Computed values

In3GaTe2Se2 (Pm) by r2SCAN+D3(BJ) → density ρ 5.450 g cm⁻³, ⟨d$_{NN}$⟩ 2.652 angstrom, a 7.069 angstrom, lattice parameter b 4.116 angstrom, lattice constant c 17.41 angstrom, angle β between the conventional lattice vectors a and c 95.71 degrees
trigonal Co$_{2}$Pd$_{3}$Ni(11$\bar{2}$0) surface (P3m1), 7.9 Å film by r²SCAN → density of states N(E) averaged over approximately E$_{F}$ ± 0.2 eV 0.954 states/eV per atom, spin polarization near the Fermi level -60.45 %, largest atomic spin magnetic moment 2.206 μ_B
monoclinic CaGa$_{4}$(010) surface (C2/m), 9.1 Å film by r²SCAN → density of states N(E) averaged over approximately E$_{F}$ ± 0.2 eV 0.341 states/eV per atom
Pb3SnSe3Te (P4mm) by TPSS (remark: doubtful: it includes the strain energy of another functional's geometry) → formation energy -0.52 eV per atom
W3ReSe8 (Pmm2, orthorhombic), Mo at the W position (Mo_W) (site 3 of 3), 1 in 6 by r2SCAN+D3(BJ) (remark: doubtful: the average over energy may be far from the value at the Fermi level itself, and can even change the other way) → density of states N(E) averaged over approximately E$_{F}$ ± 0.4 eV 0.212 states/eV per atom
orthorhombic TaRuCoPt (Pmmm), rhodium-on-cobalt substitution, 1 in 8 by MVS → density of states N(E) averaged over approximately E$_{F}$ ± 0.4 eV 0.772 states/eV per atom
2H-NbS2 (P63/mmc), Ir substituting for Nb, 1 in 8 by GFN1-xTB (tight binding) (remark: doubtful: it relaxed to a cell whose proportions differ from the given one's by over 8%) → density of states N(E) averaged over approximately E$_{F}$ ± 0.4 eV 0.704 states/eV per atom
hexagonal Ti$_{2}$PtPdIn$_{2}$ (P$\bar{6}$m2), gallium-on-indium substitution (next to 3 Pd, 2 Pt and 6 Ti), 1 in 12 by N12 (remark: doubtful: it includes the strain energy of another functional's geometry) → substitution energy -0.63 eV
trigonal Zr$_{2}$SnPtS$_{8}$ (P$\bar{3}$m1), rhodium-on-platinum substitution, 1 in 4 by HSE → calculated largest eigenvalue gap in the neighborhood of the Fermi level 0.843 eV, calculated ε(lowest unoccupied) − ε(highest occupied) 0.000 eV
AgCu2PS4 (Pmn21), Sb substituting for P, 1 in 4 by LDA (remark: doubtful: it includes the strain energy of another functional's geometry) → substitution energy 1.24 eV
trigonal Ru$_{2}$CoNi$_{3}$Al$_{6}$ (P3m1), neutral nickel vacancy (site 1 of 3), 36-atom cell, from the pure elements by HSE (remark: doubtful: it includes the strain energy of another functional's geometry) → E$_{form}$ 0.77 eV
tetragonal Sr$_{2}$ZrTiO$_{6}$(100) surface (I4/m), 8.4 Å film by r²SCAN → ⟨d$_{NN}$⟩ 2.050 angstrom, slab thickness d between the centres of the outermost atoms 7.696 angstrom, minimum distance between any two atoms 1.766 angstrom
tetragonal RuAl$_{2}$ (I4/mmm) by HISS → calculated largest eigenvalue gap in the neighborhood of the Fermi level 0.731 eV, calculated ε(lowest unoccupied) − ε(highest occupied) 0.731 eV; vs expt.: RuAl2 (Fddd): band gap = 0.3 eV (polycrystal, 95% dense, Arrhenius fit of resistivity above 500 K)
rhombohedral B$_{2}$PSb(11$\bar{2}$0) surface (R3m), 8.6 Å film by r²SCAN → ionization potential 5.14 eV
monoclinic MgCd$_{2}$Zn$_{2}$S$_{5}$ (Cm) by PET-MAD-S 1.6 (machine-learned potential) → formation energy -1.06 eV per atom
monoclinic W$_{3}$Si$_{5}$C$_{8}$ (Pm), boron-on-carbon substitution (site 7 of 8), 1 in 16 by r²SCAN → density of states N(E) averaged over approximately E$_{F}$ ± 0.4 eV 0.359 states/eV per atom